tetragonal BaCu<sub>2</sub>O<sub>2</sub> (#141) | r2SCAN meta-GGA | V/N 16.5 Å³/atom; vs measured: volume 16.48 Å³/atom (diffraction)
cubic InN | r2SCAN meta-GGA | V/N 15.6 Å³/atom; vs measured: InN (P63mc): volume 15.39 Å³/atom (diffraction)
CNAS (Ca<sub>3</sub>Al<sub>3</sub>Si<sub>2</sub>NbO<sub>14</sub>) | r2SCAN meta-GGA (remark: doubtful) | m<sub>e</sub>* 2.93 m0
2H-NbS2 (P63/mmc), started as trigonal prismatic (2H) | optPBE-vdW | E<sub>form</sub> -1.21 eV/atom; vs measured: NbS2 (phase not stated): formation enthalpy -356 kJ/mol (298.15 K)
Hg3SnSe2Br6 (C2/m) | PET-MAD-S 1.6 (machine-learned potential) | Debye temperature (elastic) 132.8 K
CoPd4Ni2Fe (P4mm) | MACE-MPA-0 (machine-learned potential) | V/N 13.5 Å³/atom
Ti2Co3Al (P4/mmm) | HSE06 hybrid DFT (remark: doubtful) | net spin moment 0.36 μ_B/atom
YPo (P63/mmc) | N12 | lowest zone-center optical phonon frequency (negative if imaginary) 80.85 1/cm